DFT results

## LaPtAsO6 in P312, on the lattice of LaPtSbO6
GW (G₀W₀@HSE06) results
theoretical direct gap E_g,dir: 4.565 eV

## tetradymite (Bi2Te2S) in R-3m
rVV10 results
remark: without LO-TO splitting
top zone-centre optical mode: 183 cm-1

## ScSbSe3 in P21/m, -2% uniaxial strain along [100]
r²SCAN+D3(BJ) results
lattice parameter a: 6.856 angstrom
lattice parameter b: 3.902 angstrom
lattice parameter c: 9.706 angstrom
theoretical density: 5.162 g/cm^3
mean nearest-neighbour distance: 2.670 angstrom
min. Sc–1NN distance: 2.698 angstrom

## Rb2NaInI2Cl2 in P2/m
r2SCAN meta-GGA results
ΔH_f: -1.61 eV atom⁻¹

## Mg3Zn5S7Se in P3m1
r²SCAN+SOC results
ΔH_f: -1.21 eV atom⁻¹

## Al₃NSb₂ in I4̄m2
PET-OMAD-S (machine-learned potential) results
remark: without LO-TO splitting
top zone-centre optical mode: 405 cm-1

## Mn₃Nb₂Ti in P4/mmm
r²SCAN+rVV10 results
remark: doubtful: it includes the strain energy of another functional's geometry
ΔH_f: -0.08 eV atom⁻¹

## AgAlSiS4 in I-4, -0.5% biaxial strain in the (001) plane
DFT (PBEsol) results
E_strain: 0.121 meV/atom
average in-plane stress (tensile positive): -0.182 GPa

## AlB₈Ta₃ in P6/mmm
HSE06 hybrid DFT results
electronic density of states near the Fermi level (within about 0.4 eV): 0.203 states/eV per atom

## CaHN in I4mm
PBEsol+D3(BJ) results
remark: doubtful: it includes the strain energy of another functional's geometry
ΔH_f: -0.94 eV atom⁻¹

## Si
DFT-LDA results
theoretical electronic band gap: 0.45 eV
experiment: band gap = 1.12 eV (diamond structure)

## AlBTi₂Zr in P4/mmm
HSEsol results
remark: without LO-TO splitting
top zone-centre optical mode: 716 cm-1

## Nb4CN3 in P2/m
BLYP results
electronic density of states near the Fermi level (within about 0.2 eV): 0.375 states/eV per atom

## Ta3NbC2 in Pm
rev-vdW-DF2 results
electronic density of states near the Fermi level (within about 0.2 eV): 0.264 states/eV per atom

## AlIn₂LuS₄Se₂ in P1
DFT (PBEsol) results
electron band mass: 0.18 m₀

## BeO₂Rb₂ in I4/mmm
SCAN+rVV10 results
volume: 20.3 Å³ per atom

## As₂AuGe in C2/m, +2% biaxial strain in the (100) plane
DFT (PBEsol) results
softest optical mode frequency at q = 0 (negative if unstable): 51.27 cm-1

## CoPdGe4 in R-3m
DFT (PBEsol) results
ΔH_f: -0.23 eV atom⁻¹

## AsHgKSr in F4̄3m, on the lattice of KSrHgSb
DD-PBE0 results
theoretical direct gap E_g,dir: 1.006 eV

## In2Ga3As4P in Cm
DFT (PBEsol) results
speed of sound (longitudinal, polycrystalline): 4.638 km s⁻¹
isotropic aggregate V_S: 2.625 km s⁻¹
Debye temperature Θ_D from the average sound velocity: 300.6 K

## ordered In₀.₅Al₀.₅Te in R3̄m
DFT (PBEsol) results
remark: without LO-TO splitting
top zone-centre optical mode: 254 cm-1

## Zn2ScPd2 in C2/m
DFT (PBEsol) results
volume: 15.4 Å³ per atom

## BaLa in P6̄m2
r2SCAN meta-GGA results
volume: 47.3 Å³ per atom

## Cu2ZnSiS2Se2 in Fmm2, at 6 GPa
HSE06 hybrid DFT results
theoretical electronic band gap: 2.25 eV

## Pb₂SSe₂Zn in Imm2
r2SCAN meta-GGA results
theoretical electronic band gap: 0.00 eV

## AlB2-type B₂Cr in P6/mmm
LAK results
magnetization M: 0.72 Bohr magnetons per atom

## SrZn2N2 in P-3m1
r2SCAN meta-GGA results
ΔH_f: -0.43 eV atom⁻¹

## 1T-NiTe2 in P-3m1
DFT (PBEsol) results
volume: 21.8 Å³ per atom
experiment: volume = 22.94 Å³/atom (diffraction)

## AlO₃Sc in P2₁/m
DFT (PBEsol) results
volume: 11.8 Å³ per atom
experiment: AlO3Sc (Pnma): volume = 9.30 Å³/atom (283 K, diffraction)

## AgN₂P in I4̄2d
BLYP results
static dielectric constant κ: 12.7

## ordered BeHg₀.₅Zn₀.₅Se₂ in P3m1
PET-OMat-S+D3(BJ) (machine-learned potential) results
G_VRH: 24.09 GPa
Young's modulus (Voigt–Reuss–Hill average): 64.10 GPa
elastic modulus C11: 93.24 GPa
elastic modulus C12: 41.02 GPa
elastic modulus C13: 39.47 GPa
elastic modulus C33: 153.5 GPa

## AgCd in P4/nmm, on the lattice of AuAg
HSEsol results
theoretical electronic band gap: 0.00 eV
experiment: unstrained AgCd (Pm-3m): band gap = 0 eV (metallic, no gap)